First-principles data

We ran r2SCAN on Rb2CrW3O12 (space group C2/m) and found that its net spin moment is 0.1 μB/atom.
When tetragonal Co₂Fe₂N (space group P4/mmm) (under an applied pressure of 10 GPa) is calculated with optB88-vdW, the net spin moment is 1.4 μB/atom.
We ran PBE on rhombohedral MoK₂Cl₃Br₃ (space group R3m) and found that its net spin moment is 0.2 μB/atom.
When cubic VTiF₆Cl₂ (space group Fm3̄m) is calculated with LAK, the net spin moment is 0.2 μB/atom.
When orthorhombic Rh₂FeCr (space group Pmmm) is calculated with rVV10 (remark: doubtful), the net spin moment is 0.5 μB/atom.
When rhombohedral Cu₂F₃ (space group R3̄c) (lattice parameters set to Ag₂F₃ values) is calculated with WC, the net spin moment is 0.2 μB/atom.
When cubic InCuPdCo (space group F4̄3m) (under an applied pressure of 4 GPa) is calculated with PBEsol, the net spin moment is 0.4 μB/atom.
We ran vdW-DF-cx on cubic NiCoSi (space group F4̄3m) and found that its net spin moment is 0.4 μB/atom.
We ran AM05 on tetragonal RuSrO₃ (space group I4/mcm) and found that its net spin moment is 0.3 μB/atom. In the lab, RuSrO3 (orthorhombic perovskite, Pnma) shows a saturation moment per atom of 0.32 μB (single crystal, magnetization).
When orthorhombic CoMnN (space group Pnma) is calculated with PBEsol, the net spin moment is 1.0 μB/atom.
We ran PBE on cubic NiVSi (space group F4̄3m) and found that its net spin moment is 0.3 μB/atom.
When hexagonal Co₃Zr₃Ge₂Si (space group P6̄) is calculated with PBEsol (remark: doubtful), the net spin moment is 0.1 μB/atom.
We ran PBE on orthorhombic TiOHCl (space group Pmm2) and found that its net spin moment is 0.4 μB/atom.
We ran r2SCAN on orthorhombic VTlSrO₄ (space group P2₁2₁2₁) and found that its net spin moment is 0.0 μB/atom.
We ran LDA on tetragonal NiCoFe₆ (space group P4/mmm) and found that its net spin moment is 2.2 μB/atom.
When monoclinic CoFeB₂ (space group P2₁/m) (under biaxial strain of +1.6% in the (001) plane) is calculated with PBE, the net spin moment is 0.3 μB/atom.